Computed values

wurtzite-kesterite Ag₂ZnSiS₄ by HSE06 → calculated energy band gap 3.00 eV; vs expt.: band gap = 3.28 eV (monoclinic, direct)
monoclinic Ca1 Mg5 N6 O2 Ta2 in #6 by r2SCAN → calculated energy band gap 2.12 eV
ScAl5C4O in R3m by TASK → calculated energy band gap 1.14 eV
monoclinic Bi3 Dy1 O13 Pb1 Si3 in #4 by HSE06 (remark: 4f levels left out) → calculated energy band gap 4.30 eV
PbHg3Ti4O12 in Im-3 by r2SCAN → calculated energy band gap 2.03 eV; vs expt.: band gap = 2.12 eV (cubic A-site-ordered quadruple perovskite, powder, UV-Vis-NIR absorption)
P4Se3 in Pnma by HSE06 → calculated energy band gap 2.81 eV
InSiAsO6 in P-31c by HSE06 → calculated energy band gap 4.76 eV
orthorhombic Ir1 P1 Te1 in #29 by HSE06 → calculated energy band gap 1.39 eV
HgS2 in Pa-3 by HSE06 → calculated energy band gap 0.64 eV
tetragonal gadolinium oxytelluride (Gd₂O₂Te) in #139 by HSE06 → calculated energy band gap 2.00 eV
monoclinic Ba2 Ga1 La1 O5 in #14 by r2SCAN → calculated energy band gap 4.41 eV
monoclinic Ag2 Li1 S3 Sb1 Se1 in #7 by DD-r2SCANH with spin-orbit coupling → calculated energy band gap 2.02 eV